{"formula": "Ge1 Pd1 Ti1", "sg": "P-62m", "case": "+0.8% uniaxial strain along [0001]", "xc": "r2SCAN+SOC", "average volume per atom [Å³ per atom]": 16, "experiment": "unstrained Ge1 Pd1 Ti1 (P-62m): volume = 15.52 Å³/atom (293 K, diffraction)"}
{"formula": "Al2 C2 Cr3 Hf1", "sg": "P3m1", "xc": "PBEsol", "elastic constant C33 [GPa]": 318.1, "elastic constant C44 [GPa]": 139.3, "VRH Poisson's ratio": 0.214, "isotropic aggregate V_P [km/s]": 6.997, "polycrystalline transverse sound velocity [km/s]": 4.221, "θ_D from elastic constants [K]": 605.8}
{"formula": "C12H14N4O6Zn", "sg": "P-1", "xc": "rVV10", "conduction-band effective mass [m_0]": 1.88}
{"formula": "Al4 Co1 Ni2 Pt1", "sg": "Amm2", "xc": "PBEsol", "average volume per atom [Å³ per atom]": 12}
{"formula": "Cd1 Mg3 Pb1 Se1 Te4", "sg": "Cm", "xc": "MACE-MPA-0 (machine-learned potential)", "Voigt–Reuss–Hill shear modulus [GPa]": 7.44, "VRH Young's modulus [GPa]": 20.61, "VRH Poisson's ratio": 0.386, "isotropic aggregate V_P [km/s]": 2.971, "polycrystalline transverse sound velocity [km/s]": 1.282, "θ_D from elastic constants [K]": 130.6}
{"formula": "Al4 Fe3 Mn2", "sg": "P-3m1", "xc": "r²SCAN", "magnetization M [μ_B/atom]": 1.4}
{"formula": "O1 Sc3", "sg": "P6_3/mcm", "xc": "SevenNet-0 (machine-learned potential)", "lowest optical-branch frequency at the BZ center (negative for an imaginary mode) [cm^-1]": -236.9}
{"formula": "Bi1 C1 Zr6", "sg": "R-3", "case": "on the lattice of Zr6CSb", "xc": "PBEsol", "density of states within about 0.2 eV of the Fermi energy [states/eV per atom]": 0.779, "Voigt–Reuss–Hill shear modulus [GPa]": 52.72, "VRH Young's modulus [GPa]": 137.4, "elastic constant C11 [GPa]": 185.8, "elastic constant C12 [GPa]": 69.91, "elastic constant C13 [GPa]": 85.85}
{"formula": "Br4 Si1", "sg": "I-43m", "case": "at 0.5 GPa", "xc": "HSE06+D3", "lattice parameter a [Å]": 7.279, "density [g/cm3]": 2.994, "mean distance to the closest neighbouring atom [Å]": 2.185, "shortest Si–X distance (X in the first shell) [Å]": 2.185, "distance from silicon to the furthest atom in its first coordination sphere [Å]": 2.185, "experiment": "Br4 Si1 (phase not stated) at ambient pressure: density = 3.292 g/cm³ (202 K)"}
{"formula": "L10 FePt", "sg": "P4/mmm", "xc": "r2SCAN-L", "magnetization M [μ_B/atom]": 1.7, "experiment": "net moment = 1.7 μB/atom"}
{"formula": "S1 Se1 Te2 Zn4", "sg": "Ama2", "xc": "Stillinger-Weber (force field)", "average volume per atom [Å³ per atom]": 25}
{"formula": "Zn2As2O7", "sg": "P-1", "xc": "PBEsol", "lowest optical-branch frequency at the BZ center (negative for an imaginary mode) [cm^-1]": 41.79, "strong optical absorption onset E_onset at 10 μm⁻¹ [eV]": 3.724, "589 nm reflectivity [%]": 13.48, "optical constant n at 589 nm": 2.160, "optical constant k at λ = 589 nm": 0.003, "optical constant n at 193 nm": 2.083}
{"formula": "Cr2Cu2SbS6", "sg": "C2/m", "case": "spins parallel", "xc": "PBEsol", "calculated band gap E_g [eV]": 0.4}
{"formula": "Cs2RbKCd4Sb4", "sg": "C2/m", "case": "at 2 GPa", "xc": "PBEsol", "average volume per atom [Å³ per atom]": 34}
{"formula": "Na2AuCoO4", "sg": "Pm", "case": "at 8 GPa", "xc": "HSE06", "maximum site-projected spin moment [μ_B]": 1.757}
{"formula": "CeRu2As2", "sg": "I4/mmm", "case": "+1% biaxial strain in the (001) plane", "xc": "PBEsol+SOC", "magnetization M [μ_B/atom]": 0.1, "experiment": "unstrained CeRu2As2 (I4/mmm): saturation moment per atom = 0.234 μB (powder, in a saturating field, along c, 2 K, high-field magnetisation along the easy axis)"}
{"formula": "Fe3 Rh1 Si4", "sg": "R3", "xc": "PBEsol", "elastic constant C13 [GPa]": 145.3, "elastic constant C33 [GPa]": 407.8, "elastic constant C44 [GPa]": 108.9, "maximum site-projected spin moment [μ_B]": 0.465, "VRH Poisson's ratio": 0.284, "isotropic aggregate V_P [km/s]": 7.311}
{"formula": "C18H14O2Se2", "sg": "P-1", "xc": "rVV10", "incompressibility [GPa]": 15}
{"formula": "O4 Sn3", "sg": "P2_1/c", "case": "-1.5% biaxial strain in the (100) plane", "xc": "r2SCAN+rVV10", "lattice parameter a [Å]": 8.198, "lattice constant b [Å]": 4.774, "unit-cell parameter c [Å]": 5.675, "density [g/cm3]": 6.303, "mean distance to the closest neighbouring atom [Å]": 2.054, "shortest Sn–X distance (X in the first shell) [Å]": 2.043}
{"formula": "C4 Ca3 Mg1 N8", "sg": "R-3m", "xc": "PBEsol", "directionally averaged hole effective mass (harmonic mean) [m_0]": 0.881, "Voigt–Reuss–Hill shear modulus [GPa]": 21.86, "VRH Young's modulus [GPa]": 60.06, "elastic constant C11 [GPa]": 110.7, "elastic constant C12 [GPa]": 39.32}
{"formula": "As1 B4 Mo10 P1", "sg": "I422", "case": "+2% uniaxial strain along [100]", "xc": "r2SCAN+D3(BJ)", "density of states within about 0.4 eV of the Fermi energy [states/eV per atom]": 0.638, "strain energy [meV/atom]": 5.067, "longitudinal stress in uniaxial tension (+) or compression (−) [GPa]": 6.252}
{"formula": "PbVO3", "sg": "P21/m", "case": "spins ferromagnetic", "xc": "ωB97X", "maximum site-projected spin moment [μ_B]": 1.005}
{"formula": "MnFe3N4", "sg": "Fmm2", "xc": "PBEsol", "average volume per atom [Å³ per atom]": 9}
{"formula": "Al3 Co4 Ge1", "sg": "Pmmm", "case": "-3% uniaxial strain along [001]", "xc": "PBEsol", "magnetization M [μ_B/atom]": 0.0}